trigonal tin(II) bromide (SnBr2) (P-3m1), 2D slab, 1L / r2SCAN+rVV10 / computed bandgap: 2.54 eV; vs expt.: bulk SnBr2 (Pnma): band gap 3.5 eV (single crystal, 300 K, optical absorption)